Calculated properties

According to MACE-MPA-0 (machine-learned potential), Sn7Ge4Si (P3m1) (+2.4% biaxial strain in the (0001) plane, other dimensions held) has an elastic strain energy of 9.783 meV atom⁻¹ and a mean in-plane stress (negative in compression) of 2.040 GPa.

According to PBEsol, NaIn2BiI6 (R3, #146) (remark: without LO-TO splitting) has a highest phonon wavenumber at q = 0 (without LO–TO splitting) of 131 cm^-1.

At the r2SCAN+SOC level, NbTi3N4 (Pmmm, #47) shows a N(E) within ~0.2 eV of EF of 0.399 states/eV per atom.

At the rVV10 level, GaBrCl2 (P1) (on the lattice of InBrCl2) (remark: without LO-TO splitting) shows a highest phonon wavenumber at q = 0 (without LO–TO splitting) of 267 cm^-1.

According to PBEsol, CaMnS2O8 (C2/m, #12) has an average electron effective mass of 2.49 mₑ.

At the r²SCAN level, Mg2TiO4 (Imma) shows a cell volume per atom of 10.7 Å³/atom.

At the PBEsol+D3 level, Rb3Ag3Sb2 (R-3m, #166) (remark: doubtful: it includes the strain energy of another functional's geometry) shows a formation enthalpy of -0.23 eV/atom.

According to HSE06, CaIn2PbI3Br3 (P1, #1) has a cell volume per atom of 41.6 Å³/atom.

According to r2SCAN+rVV10, Ba2IrNiO6 (Fm-3m, #225) has a cell volume per atom of 12.8 Å³/atom.

According to PET-OMAD-S (machine-learned potential), AlB2-type NbB2 (P6/mmm) (+0.8% biaxial strain in the (10-10) plane) (remark: without LO-TO splitting) has a highest phonon wavenumber at q = 0 (without LO–TO splitting) of 770 cm^-1.

According to HSE06, CuSbAs2 (I-42d, #122) has a cell volume per atom of 24.3 Å³/atom.

According to r²SCAN, LaNiC2 (lanthanum nickel carbide) (Amm2, #38) has a theoretical VBM–CBM gap of 0.00 eV. Experiment gives LaNiC2 (Amm2) a band gap of 0 eV (CeNiC2 type, a metal, no gap).

According to SCAN, Li2CdGeSe2Te2 (Fmm2, #42) ((010) in-plane biaxial strain of +2%) has a theoretical minimum direct band gap of 0.816 eV.

According to r2SCAN-L, B2 ruthenium aluminide has a cell volume per atom of 13.4 Å³/atom. Experiment gives RuAl (Pm-3m) a volume of 13.39 Å³/atom (diffraction).

At the PBEsol level, CsRb3AuI2Cl (Pm, #6) shows a polycrystalline shear modulus in the Voigt-Reuss-Hill approximation of 5.57 GPa, an E_VRH of 14.42 GPa, a highest Γ-point phonon frequency of the simulation cell of 104.6 cm^-1, a formation energy referenced to the P2/m phases of Rb4AuI2Cl and Cs4AuI2Cl of 2.159 meV atom⁻¹, a Poisson's ratio from the Hill-averaged bulk and shear moduli of 0.294 and an isotropic aggregate VP of 2.160 km s⁻¹.

According to MACE-MPA-0+D3(BJ) (machine-learned potential), SnGe (P3m1, #156) ((11-20) in-plane biaxial strain of +1.5%) has a lowest zone-center optical phonon frequency (negative if imaginary) of 34.68 cm^-1.

At the PBEsol level, AgTl2GaF6 (P-3m1, #164) shows a static dielectric constant ε0 of 17.6.

At the HSE06 level, FrAu3S2 (C2/m) shows a theoretical VBM–CBM gap of 2.62 eV.

According to PBE0, YAgTeSe (Cmm2, #35) (remark: doubtful: it includes the strain energy of another functional's geometry) has a formation energy referenced to the P-421m phases of YAgSe2 and YAgTe2 of 12.87 meV atom⁻¹.

At the r2SCAN-L level, CaZn2Cu4 (I4/mmm, #139) shows a theoretical VBM–CBM gap of 0.00 eV.

At the HSE06 level, Nb3TiC2Ge2 (P3m1, #156) shows a cell volume per atom of 13.9 Å³/atom.

At the AM05 level, LaInSe2 (P21, #4) shows a lowest zone-center optical phonon frequency (negative if imaginary) of 27.85 cm^-1.

At the HSE06 level, Rh2O3(II)-type gallium(III) oxide ((010) in-plane biaxial strain of -0.5%) shows an a-axis lattice constant of 7.312 Å, a unit cell dimension b of 5.009 Å, a c-axis lattice parameter of 5.080 Å, a D_calc of 6.691 g/cc, a ⟨dNN⟩ of 1.932 Å and a shortest Ga nearest-neighbour distance of 1.923 Å. Experimentally, unstrained Ga2O3 (α, R-3c) has a density of 6.44 g/cm³ (X-ray density).

At the HSE06 level, LaScAs (P4/nmm, #129) shows a theoretical VBM–CBM gap of 0.00 eV.

According to PBEsol, cubic boron arsenide has an average ε∞ of 9.868, a direction-averaged n(0) of 3.141 and a birefringence (ne − no) of 0.000. Experiment gives BAs (F-43m) a refractive index of 3.29 (zincblende, 298 K).

At the r2SCAN-L level, Ga5AlSb6 (P31m, #157) shows a theoretical minimum direct band gap of 0.359 eV.

According to PBEsol, GaAs (P63/mmc) has a cell volume per atom of 18.9 Å³/atom. When GaAs (F-43m) is measured, the volume is 22.59 Å³/atom (diffraction).

At the HSE06 level, HfTiAl2 (P4/mmm, #123) (+1.5% shear deformation between [001] and [110]) shows a N(E) within ~0.2 eV of EF of 0.559 states/eV per atom, an average Fermi velocity of 5.319 10⁵ m/s, an elastic strain energy of 1.374 meV atom⁻¹ and a τ of 1.699 GPa.

At the LDA level, In2BiS (R-3m, #166) shows a cell volume per atom of 25.1 Å³/atom.

At the HISS level, GaS (Pnnm) shows a theoretical minimum direct band gap of 3.206 eV. Experimentally, GaS (P63/mmc) has a smallest direct gap of 3.05 eV.

According to PBEsol, B-tantala (-1.5% biaxial strain in (001), no Poisson relaxation) has a lowest zone-center optical phonon frequency (negative if imaginary) of 80.46 cm^-1, an average ε∞ of 5.689 and a direction-averaged n(0) of 2.385. In the lab, unstrained Ta2O5 (phase not stated) shows an electronic permittivity of 4.84 (refractive index squared) and a refractive index of 2.28 (at 400 nm).

At the r²SCAN level, LiAg2Al3Te6 (P31m, #157) shows a harmonic average of the effective mass of holes over crystal directions of 0.380 mₑ, a highest Γ-point phonon frequency of the simulation cell of 328.4 cm^-1 and a formation energy referenced to the P3m1 phases of AgAlTe2 and LiAlTe2 of -0.974 meV atom⁻¹.